Simulation summary

Compound & Symmetry & System & lab value & Theory & Remark & Result \\
\hline
wurtzite indium monoantimonide & #186 & - & InSb (F-43m): band gap = 0.16 eV & PBE0 & - & calculated E_gap 0.97 eV \\
AlRh3 & #127 & in the Pd3Al lattice & - & DFT-PBEsol & - & density of electronic states g(E) within roughly 0.4 eV on either side of the Fermi level 0.981 states/eV per atom \\
Pt3Zr2Y & #123 & - & - & vdW-DF2 & - & mean atomic volume 21.3 Å^3/atom \\
Cu2HfMg & #123 & - & - & DFT-HSE06 & - & density of electronic states g(E) within roughly 0.2 eV on either side of the Fermi level 0.546 states/eV per atom; mean Fermi velocity ⟨vF⟩ 5.205 10⁵ m/s \\
HgNa3F6 & #146 & - & - & DFT-HSE06 & without LO-TO splitting & highest-frequency Γ mode without LO–TO splitting 408 cm⁻¹ \\
Al3PAs2 & Imm2 & +3% biaxial strain in the (001) plane & - & rev-vdW-DF2 & - & calculated E_gap 1.17 eV \\
InAl4AsSb4 & R3m & +1.5% uniaxial strain along [11-20], other dimensions held & - & DFT-r2SCAN & - & energy difference ΔE with respect to the unstrained lattice 2.023 meV atom⁻¹; σ_uniaxial (tensile > 0) 1.460 GPa \\
Ni2CoPt6Cd3 & #12 & - & - & PBEsol+SOC & - & density of electronic states g(E) within roughly 0.4 eV on either side of the Fermi level 0.928 states/eV per atom; maximum spin magnetic moment on a single atom 1.937 Bohr magnetons; largest orbital moment magnitude on any atom 0.136 Bohr magnetons \\